SnGeO4 in P21/c, +1% biaxial strain in the (001) plane, other dimensions held by HSE06@PBE → computed band gap 2.62 eV
anatase hafnium(IV) oxide, at p = 9 GPa by PBE → computed band gap 4.48 eV [measured: HfO2 (monoclinic, P21/c) at ambient pressure: band gap 5.54 eV (single crystal, optical measurement quoted from earlier work)]
1T-SnSSe, at p = 1 GPa by HSE06 → computed band gap 1.23 eV [measured: SnSSe (alloy, P-3m1): band gap 1.59 eV (nanostructure, diffuse reflectance)]
Al$_{2}$NP in R3m, uniaxial strain ε = +1.6% along [1-100] by PBE (remark: doubtful: so small a gap may close between the k-points) → computed band gap 0.02 eV
PbAlAsSe in P4/mmm by LDA → computed band gap 0.00 eV
Li$_{4}$TaCo$_{3}$O$_{8}$ in R-3m by HSE06 (remark: doubtful: the gap is so narrow that the bands may be crossed or inverted) → computed band gap 0.13 eV
Mg$_{3}$Zn$_{2}$O$_{5}$ in R-3m, at p = 2 GPa by PBE → computed band gap 2.29 eV
VFe in Pm-3m by PW91 → computed band gap 0.00 eV